HISS run on RhAsTe, (001) film, about 12 Å thick, with Bi for the outermost As finished: calculated minimum vertical band gap = 0.736 eV
PBEsol run on Pb3SnSe4 (I4/mmm, #139), (100)-oriented surface, 6.1 Å thin film finished: calculated minimum vertical band gap = 1.032 eV
optB88-vdW run on AuAsTe (Pca2_1, #29), 2D slab, 2 ML finished: calculated minimum vertical band gap = 0.604 eV
HSE06 run on K2CdSnS4 (I-42m, #121), (001)-oriented surface, 16.8 Å thin film finished: calculated minimum vertical band gap = 1.062 eV
HISS run on AcCN2F (P2_1/m, #11) finished: calculated minimum vertical band gap = 5.466 eV, harmonic average of the effective mass of holes over crystal directions = 0.951 m_e
PBEsol run on LaNbO4 (P2/c), (010) surface, 11.3 Å film finished: calculated minimum vertical band gap = 3.469 eV [experiment: bulk LaNbO4 (monoclinic fergusonite, C2/c): band gap = 4.35 eV (powder, UV-vis diffuse reflectance)]
MS2 run on ordered InP0.8As0.2 (I-4, #82), (100)-oriented surface, 18.7 Å thin film finished: calculated minimum vertical band gap = 1.243 eV
HISS+SOC run on MgPb4Se5 (C2/m, #12) finished: calculated minimum vertical band gap = 0.940 eV
PBEsol run on MgAg2SiS4 (I-42m), (100) surface, 11.0 Å film finished: calculated minimum vertical band gap = 1.789 eV
r²SCAN+D3(BJ) run on MgSnAt4 (C2/m) finished: calculated minimum vertical band gap = 1.961 eV
HISS run on ordered W0.5Mo0.5AlN2 (P3m1, #156), (11-20)-oriented surface, 6.0 Å thin film finished: calculated minimum vertical band gap = 1.169 eV
HSE06 run on CdInSbS (R3m, #160), (11-20)-oriented surface, 11.0 Å thin film finished: calculated minimum vertical band gap = 1.485 eV
r²SCAN+D3(BJ) run on SrBi2O4 (R-3m, #166) finished: calculated minimum vertical band gap = 2.929 eV
r2SCAN run on Pb2SnS3 (Pmmn, #59), (010)-oriented surface, 12.4 Å thin film finished: calculated minimum vertical band gap = 1.624 eV
HSE06 run on InAl3P4 (Cm), (010) surface, 7.9 Å film finished: calculated minimum vertical band gap = 2.632 eV
HSE06 run on SrZnCl4 (I4_1/a, #88), (001)-oriented surface, 3.6 Å thin film finished: calculated minimum vertical band gap = 6.061 eV
HISS run on Li4CuNCl2 (Immm, #71), (100)-oriented surface, 9.0 Å thin film finished: calculated minimum vertical band gap = 1.062 eV
HSE06 run on ordered Cd0.25Zn0.75S0.75Te0.25 (Cm, #8), (010)-oriented surface, 4.0 Å thin film finished: calculated minimum vertical band gap = 3.745 eV
HSE06 run on ordered In0.25Ga0.5Al0.25P (P3m1, #156), (11-20)-oriented surface, 7.8 Å thin film finished: calculated minimum vertical band gap = 2.627 eV
HSE06@PBE run on Ga6SbAs5 (P31m), (10-10) surface, 12.1 Å film finished: calculated minimum vertical band gap = 1.634 eV
HISS run on KCd2F5 (Immm), (100) surface, 8.7 Å film finished: calculated minimum vertical band gap = 6.278 eV
HISS run on Rb2Cd2SSe2 (C2/m, #12), (110)-oriented surface, 8.1 Å thin film finished: calculated minimum vertical band gap = 3.066 eV
HISS+SOC run on CsLiCu2Br4 (I222), (100) surface, 9.8 Å film finished: calculated minimum vertical band gap = 4.660 eV
rVV10 run on diarsenic triselenide (P-3m1, #164), 2D slab, 2 ML finished: calculated minimum vertical band gap = 0.629 eV [experiment: bulk As2Se3 (phase not stated): smallest direct gap = 2.0 eV (single crystal, 300 K, optical absorption)]